DFT results

Calculations on hexagonal RbGaTe$_{2}$ (P6$_{3}$/mmc) with r2SCAN yield a mean atomic volume of 32.7 A^3/atom.

With PBEsol, we obtain for cubic Be$_{2}$C (diberyllium carbide) (Fm$\bar{3}$m) a mean atomic volume of 6.7 A^3/atom. Experiment gives Be2C (Fm-3m) a volume of 6.77 Å³/atom (diffraction).

With PBEsol, we obtain for hexagonal TiB$_{2}$ (titanium diboride) (P6/mmm) (at 16 gigapascals) a mean atomic volume of 7.9 A^3/atom. Experiment gives TiB2 (P6/mmm) at ambient pressure a volume of 8.55 Å³/atom (diffraction).

Calculations on orthorhombic In$_{3}$PAsSb (Imm2) with PBE yield a mean atomic volume of 30.7 A^3/atom.

With SevenNet-0 (machine-learned potential), we obtain for bronze-phase titania ((001) plane strained biaxially by -2%) a mean atomic volume of 12.0 A^3/atom. When unstrained TiO2 (P42/mnm) is measured, the volume is 10.39 Å³/atom (diffraction).

Calculations on Zr2MoRh3 (R-3m) with PBE yield a mean atomic volume of 17.0 A^3/atom.

Calculations on rhombohedral ScBN$_{2}$ (R$\bar{3}$m) with r2SCAN+D3(BJ)-ATM yield a mean atomic volume of 8.3 A^3/atom.

Calculations on CaPd5 (P6/mmm) with LDA yield a mean atomic volume of 17.0 A^3/atom. When it is measured, the volume is 16.15 Å³/atom (diffraction).

With LDA, we obtain for tetragonal MgSnZnO$_{3}$ (P4mm) a mean atomic volume of 15.1 A^3/atom.

Calculations on orthorhombic BaSr$_{2}$Ti$_{3}$O$_{9}$ (Cmmm) ((001) plane strained biaxially by +1%) with PBEsol yield a mean atomic volume of 12.3 A^3/atom.

Calculations on orthorhombic Ge$_{2}$ZrO$_{6}$ (Immm) with PBEsol yield a mean atomic volume of 9.9 A^3/atom.

Calculations on rhombohedral H$_{2}$TaNbO$_{6}$ (R32) with SevenNet-0 (machine-learned potential) yield a mean atomic volume of 9.1 A^3/atom.

With PBE+D3(BJ), we obtain for orthorhombic Al$_{3}$N$_{2}$P (Amm2) a mean atomic volume of 17.1 A^3/atom.

With PBE+D3(BJ), we obtain for BiNbSe4 (P-6m2) (-3.6% biaxial strain in the (0001) plane) a mean atomic volume of 22.9 A^3/atom.

With PET-OMat-S (machine-learned potential), we obtain for hexagonal ZrNbN$_{2}$ (P$\bar{6}$m2) (under uniaxial strain of +3% in the [11$\bar{2}$0] direction) a mean atomic volume of 11.6 A^3/atom.

Calculations on EuZnP (P63/mmc) with PBE+U yield a mean atomic volume of 22.0 A^3/atom.

Calculations on monoclinic InGaSSe (Pm) (under uniaxial strain of +1.5% in the [100] direction) with SevenNet-l3i5+D3(BJ) (machine-learned potential) yield a mean atomic volume of 25.8 A^3/atom.

With GFN1-xTB (tight binding), we obtain for monoclinic WMo$_{3}$S$_{6}$Se$_{2}$ (Cm) (at 4 gigapascals) a mean atomic volume of 17.0 A^3/atom.

With CHGNet 0.3.0 (machine-learned potential), we obtain for tetragonal WTiO$_{4}$ (P$\bar{4}$2$_{1}$m) ((001) plane strained biaxially by +1.5%) (remark: doubtful: it relaxed to a cell whose proportions differ from the given one's by over 8%) a mean atomic volume of 11.7 A^3/atom.

Calculations on monoclinic WMoN$_{3}$F$_{3}$ (Cm) ((100) plane strained biaxially by -1.2%) with PET-OMat-S (machine-learned potential) yield a mean atomic volume of 15.7 A^3/atom.

Calculations on tetragonal IrNiGe$_{4}$ (I4/mcm) with PBE yield a mean atomic volume of 15.7 A^3/atom.

With PBEsol, we obtain for MgScS2I (I-4m2) (-1.5% biaxial strain in the (001) plane) a mean atomic volume of 25.8 A^3/atom.

With PBE, we obtain for trigonal Ta$_{2}$Nb$_{5}$VN$_{8}$ (P3m1) (at 3 gigapascals) a mean atomic volume of 12.7 A^3/atom.

Calculations on Pd4SiGe (P-6m2) with PBEsol yield a mean atomic volume of 14.2 A^3/atom.